DFT results

Calculations on the (10-11) surface plane of TaZn3 (P63/mmc) (9.4 Å thick layer) with r2SCAN+SOC yield a work function φ of 4.39 eV.
Calculations on neutral Al on the In site in InAl3P2As2 (P3m1) (supercell size: 72 atoms) with r²SCAN yield an average outward displacement of the defect's nearest neighbors of -0.139 angstrom and a maximum host-atom displacement of 0.160 angstrom.
With PBEsol, we obtain for a neutral missing S atom (site 2 of 3) in BeLa3CrS7 (P63) (supercell size: 24 atoms) (remark: not the ground state) a cell spin magnetic moment of 6 Bohr magnetons and a maximum spin magnetic moment on a single atom of 2.538 Bohr magnetons.
With HSE06, we obtain for Co-site Al in CoAu2AgIn (P3m1) (substitution level 1/6) an electronic DOS in a window of about ±0.4 eV centered on the Fermi energy of 0.299 states/eV per atom, a spin polarization around the Fermi energy of -7.17 % and a maximum spin magnetic moment on a single atom of 2.042 Bohr magnetons.
With PET-OMat-S (machine-learned potential), we obtain for Se-site As (site 2 of 2) in MgZnSe2 (Pmc21) (substitution level 1/16) an energy of substitution of 2.02 eV.
Experimentally, Ca2CuO2Cl2 (I4/mmm) has a volume of 15.99 Å³/atom (diffraction). Calculations on Ca2CuO2Cl2 (I4/mmm) with PBEsol yield a volume per atom of 15.6 Å³ per atom.
Calculations on Fe-site Ti in Fe2B (I4/mcm) (substitution level 1/16) with PBEsol yield an energy of substitution of -0.54 eV.
With LDA, we obtain for Ag2In2GeO6 (C2/m) a calculated largest gap near EF of 0.497 eV and a calculated energy gap between occupied and unoccupied states of 0.497 eV.
With r²SCAN, we obtain for a (10-10) film of Ti2Sn (around 8 Å in thickness) a work function φ of 4.26 eV.
With r²SCAN, we obtain for a neutral missing Ni atom in MnFe4Co2Ni (I4/mmm) (supercell size: 32 atoms) an electronic DOS in a window of about ±0.4 eV centered on the Fermi energy of 0.590 states/eV per atom, a spin polarization around the Fermi energy of -43.89 %, a cell spin magnetic moment of 74.86 Bohr magnetons and a maximum spin magnetic moment on a single atom of 3.111 Bohr magnetons.
With HSE06, we obtain for the (110) surface plane of full-Heusler Rh2NiSn (8.6 Å thick layer) (remark: doubtful: it includes the strain energy of another functional's geometry) a γ_surf of 0.97 J m-2.
With SevenNet-0 (machine-learned potential), we obtain for neutral interstitial Sb in In2Ga6As3Sb5 (Fmm2) (32-atom supercell, referenced to the pure elements) a defect formation energy of 2.27 eV.
With HSE06, we obtain for neutral Cu on the Al site (next to 3 Ag and 9 Al) in Ag3Cu2Al3 (P3m1) (supercell size: 32 atoms) an electronic DOS in a window of about ±0.4 eV centered on the Fermi energy of 0.254 states/eV per atom.
Calculations on P-site Pb (site 1 of 2) in CaP (P-62m) (substitution level 1/18) with SevenNet-l3i5+D3(BJ) (machine-learned potential) yield an energy of substitution of 2.00 eV.
Calculations on neutral interstitial Sr in SrCrF4 (I4/mcm) (supercell size: 24 atoms) with RS-DDH yield a calculated largest gap near EF of 3.631 eV, a calculated energy gap between occupied and unoccupied states of 3.631 eV, a cell spin magnetic moment of 18 Bohr magnetons and a maximum spin magnetic moment on a single atom of 4.488 Bohr magnetons.
With r²SCAN, we obtain for Li3Al2GaS6 (Cm) a volume per atom of 17.6 Å³ per atom.